- SrH4O3 in Pmc21, -0.8% biaxial strain in the (100) plane: PET-OMat-S+D3(BJ) (machine-learned potential) volume 9.3 Å³/atom
- rutile SnO2 in P42/mnm: PBE+D3 volume 12.7 Å³/atom [experiment: volume = 11.92 Å³/atom (diffraction)]
- Cr2MnO8Zn2 in P2_1/c, monoclinic: PBE+U volume 14.2 Å³/atom
- InS in P-6m2, hexagonal: SevenNet-l3i5+D3(BJ) (machine-learned potential) volume 26.7 Å³/atom [experiment: InS (Pnnm): volume = 23.29 Å³/atom (diffraction)]
- 2H AlCu3 martensite, (010)-plane biaxial strain: -0.5%: GGA-PBE volume 12.5 Å³/atom
- AgInS2 in I4/mcm: GGA-PBEsol volume 19.9 Å³/atom [experiment: AgInS2 (R-3m): volume = 19.76 Å³/atom (diffraction)]
- WCrCN in I-4m2, at 2 GPa: GGA-PBEsol volume 9.3 Å³/atom
- GeSn2Te3 in P-3m1, trigonal, -1% [0001] uniaxial strain: GGA-PBEsol volume 29.3 Å³/atom